Computed values

BN [F-43m]; DFT (r2SCAN); volume 5.9 Å³ per atom [measured: volume 5.91 Å³/atom (diffraction)]
Mn6Zn2CN [Fm-3m]; PBEsol+DMFT; largest lasting moment of a d shell in the paramagnet 3.023 μB; largest instantaneous moment of a d shell 3.305 μB
SrRuGa [P4/nmm]; MACE-MPA-0 (machine-learned potential); volume 24.9 Å³ per atom
rhombohedral BiScSeTe<sub>2</sub> [R-3m]; rVV10 (remark: without LO-TO splitting); top optical phonon 224 cm⁻¹
Zr₂SSeTe₂ [P3m1], -3% biaxial strain in the (0001) plane; r2SCAN+rVV10; lattice constant a 3.746 Å; lattice constant c 13.10 Å; density 5.724 g/cm³; mean distance to the nearest neighbour 2.699 Å; shortest distance from Te to its first shell of neighbours 2.892 Å; longest distance from Te to its first shell of neighbours 2.902 Å
C11b Ti<sub>2</sub>Pd; DFT (PBEsol) (remark: without LO-TO splitting); top optical phonon 317 cm⁻¹
orthorhombic V<sub>5</sub>Mo<sub>3</sub> [Pmm2]; r2SCAN+SOC; volume 14.1 Å³ per atom
CsRb5Au2Br4 [C2/m]; r2SCAN+D4; lowest optical phonon at the zone centre (negative if imaginary) 32.64 cm⁻¹; mean electronic relative permittivity 2.808; long-wavelength refractive index (mean over directions) 1.676
cubic Ca<sub>3</sub>SbBr<sub>3</sub> [Pm-3m]; WC; mean electron mass 0.40 electron masses
tetragonal Ir<sub>2</sub>CdGa [P4/mmm]; DFT (r2SCAN); density 15.52 g/cm³; mean distance to the nearest neighbour 2.647 Å; lattice constant a 3.039 Å; lattice constant c 6.563 Å; mean distance from the Cd site to its 8 nearest neighbours 2.831 Å
rhombohedral CsAlC<sub>2</sub>S<sub>6</sub> [R-3]; DFT (PBEsol); bulk modulus 29 GPa
trigonal bismuth selenide chloride [P3m1]; PBEsol+D3 (remark: doubtful: it relaxed to a cell whose proportions differ from the given one's by over 8%; without LO-TO splitting); top optical phonon 196 cm⁻¹
orthorhombic MgHg<sub>2</sub>Se<sub>3</sub> [Cmc2<sub>1</sub>]; DFT (PBEsol); theoretical band gap 0.22 eV
monoclinic InAl<sub>3</sub>Ga<sub>2</sub>N<sub>6</sub> [Cm]; DFT (r2SCAN) (remark: without LO-TO splitting); top optical phonon 758 cm⁻¹
tetragonal LaTiPt<sub>2</sub>Zn [I-4m2]; r2SCAN+rVV10; energy of formation -0.91 eV per atom
trigonal strontium nitride hydride [P-3m1]; DFT (r2SCAN) (remark: without LO-TO splitting); top optical phonon 731 cm⁻¹
trigonal MgCdSSe [P3m1], P = 1.5 GPa; HSE06@PBE; theoretical band gap 2.75 eV
cubic Nb<sub>3</sub>Fe [Fm-3m]; MACE-MPA-0 (machine-learned potential) (remark: without LO-TO splitting); top optical phonon 234 cm⁻¹
tetragonal WRu<sub>3</sub>Si<sub>2</sub> [P4/mmm]; hybrid DFT (HSE06) (remark: doubtful: it includes the strain energy of another functional's geometry); energy of formation -0.60 eV per atom
monoclinic AgAl<sub>2</sub>S<sub>3</sub>I [Cm]; hybrid DFT (HSE06); theoretical smallest direct gap 2.915 eV
FeScF6 [R-3]; DFT (r2SCAN); net moment 0.62 μB per atom
CaCdAsH [P63mc], +1.5% uniaxial strain along [11-20], other dimensions held; B1WC; theoretical smallest direct gap 1.945 eV; energy relative to the unstrained cell 1.302 meV/atom; uniaxial stress, positive in tension 1.536 GPa
2H-carborundum, +1.5% [1-100]/[0001] shear strain; DFT (PBEsol); energy relative to the unstrained cell 1.089 meV/atom; shear stress 2.248 GPa
Y6BiO12 [R-3]; r2SCAN+SOC; density of states within about 0.4 eV of the Fermi level 0.577 states/eV per atom